Computed values

Experimentally, unstrained ZrO2 (P42/nmc) has a volume of 11.16 Å³/atom (diffraction). rigid-ion Morse (force field) predicts that ZrO2 (#137) (-2.25% strain applied along the [110] axis) (remark: doubtful) has an atomic volume of 10.8 Å^3/atom.

GGA-PBE predicts that GeTiO3 (#221) has a theoretical lowest direct bandgap of 2.147 eV.